Calculated properties

Calculations on an ultrathin sheet of moly disulfide with rSCAN yield an E_vac − E_VBM of 6.17 eV.

With r²SCAN+rVV10, we obtain for the monoclinic InScAl2O6 (010) surface (space group P21/c) (5.1 Å thick) an E_vac − E_VBM of 6.40 eV.

With AM05, we obtain for an ultrathin sheet of hexagonal germanium carbide (space group P-6m2) (2-layer) (remark: doubtful) an E_vac − E_VBM of 4.52 eV.

Calculations on the (11-20) surface of GaAlPSb (space group P3m1) (8.3 Å film) with r2SCAN meta-GGA yield an E_vac − E_VBM of 5.31 eV.

With r²SCAN+D3(BJ), we obtain for the trigonal HgZnSSe (11-20) surface (space group P3m1) (8.0 Å thick) an E_vac − E_VBM of 5.88 eV.

Calculations on the (100) surface of Cs3BrI2 (space group Cmmm) (6.3 Å film) with GGA-PBEsol yield an E_vac − E_VBM of 4.89 eV.

Calculations on the orthorhombic indium monochloride (100) surface (space group Cmcm) (4.3 Å thick) with HSE06@PBE yield an E_vac − E_VBM of 6.04 eV.

With WC, we obtain for the chalcopyrite copper gallium ditelluride (110) surface (space group I-42d) (8.5 Å thick) an E_vac − E_VBM of 4.66 eV.

Calculations on an ultrathin sheet of orthorhombic tin(II) sulfate (space group Pnma) (layer count 1) with r²SCAN+rVV10 yield an E_vac − E_VBM of 8.48 eV.

Calculations on the wurtzite gallium monoarsenide (10-10) surface (3.5 Å thick) with HSE06@PBE yield an E_vac − E_VBM of 5.66 eV. When GaAs (F-43m) is measured, the ionisation energy is 5.4 eV.

With r²SCAN+rVV10, we obtain for an ultrathin sheet of Sn2H (Cl-terminated in place of the outermost H) an E_vac − E_VBM of 6.44 eV.

With DFT-LDA, we obtain for an ultrathin sheet of monoclinic HfZrSe4 (space group C2/m) (layer count 1) an E_vac − E_VBM of 5.73 eV.

With GGA-PBE, we obtain for the orthorhombic In5P4As (100) surface (space group Imm2) (8.5 Å thick) an E_vac − E_VBM of 5.16 eV.

Calculations on an ultrathin sheet of Ga6Se3Te2S with WC (remark: doubtful) yield an E_vac − E_VBM of 5.37 eV.

With HSE06@PBE, we obtain for the trigonal lithium hexafluorohafnate (10-10) surface (space group P-31m) (8.6 Å thick) an E_vac − E_VBM of 10.59 eV.

Calculations on the rhombohedral CdZnSeTe (11-20) surface (space group R3m) (6.4 Å thick) with r2SCAN meta-GGA yield an E_vac − E_VBM of 5.68 eV.

Calculations on the laurionite-type HPbOBr (100) surface (3.6 Å thick) with GGA-PBEsol yield an E_vac − E_VBM of 5.96 eV.

With PBE0@PBE, we obtain for the tetragonal silver gallium disulfide (110) surface (4.1 Å thick) an E_vac − E_VBM of 7.58 eV.

With HSE06@PBE, we obtain for the (10-10) surface of CsCdBr3 (space group P63/mmc) (13.2 Å film) an E_vac − E_VBM of 6.53 eV.

With GGA-PBEsol, we obtain for the (100) surface of GeSiO4 (space group Pmn21) (4.2 Å film) an E_vac − E_VBM of 7.25 eV.

With HSEsol, we obtain for Sb substituting for Se in a sheet of In2SeS (under -1.2% of biaxial strain in its plane, 11.1% Sb) (remark: doubtful) an E_vac − E_VBM of 5.94 eV.

With PBE+D3(BJ), we obtain for an ultrathin sheet of 1T-SnSSe (3-layer) (remark: doubtful) an E_vac − E_VBM of 6.36 eV.

With r2SCAN meta-GGA, we obtain for the tetragonal Tl2CdGeTe4 (100) surface (space group I-42m) (4.2 Å thick) an E_vac − E_VBM of 5.32 eV.

With revPBE, we obtain for an ultrathin sheet of rhombohedral InGaSSe (space group R3m) (2-layer) an E_vac − E_VBM of 5.76 eV.

Calculations on the zinc-blende tin monocarbide (110) surface (H-passivated thin film, t = 8.9 Å) with DFT-LDA yield an E_vac − E_VBM of 4.67 eV.

Calculations on a neutral Sn-on-Mg antisite in a sheet of Mg2SnBr6 (27-atom cell) with GGA-PBE yield an E_vac − E_VBM of 6.28 eV.

Calculations on the tetragonal lithium nitride hydride (001) surface (space group I41/a) (4.9 Å thick) with WC yield an E_vac − E_VBM of 2.51 eV.

Calculations on the cubic zinc monosulfide (110) surface (7.6 Å thick) with r2SCAN meta-GGA yield an E_vac − E_VBM of 6.33 eV. Experimentally, it has an ionisation energy of 7.5 eV ((110) face, photoemission).

With PBE+D3, we obtain for an ultrathin sheet of monoclinic CuTe2Cl (space group P21/c) (2-layer) an E_vac − E_VBM of 4.74 eV.

Calculations on the (100) surface of HfSnS4 (space group P21) (18.6 Å film) with GGA-PBEsol yield an E_vac − E_VBM of 6.46 eV.

Calculations on the tetragonal magnesium antimonate (100) surface (space group P42/mnm) (7.0 Å thick) with GGA-PBE yield an E_vac − E_VBM of 8.17 eV.

Calculations on a (110) surface slab of MgZnO2 (approximately 8 Å thick, {100} in cubic notation) with WC yield an E_vac − E_VBM of 4.57 eV.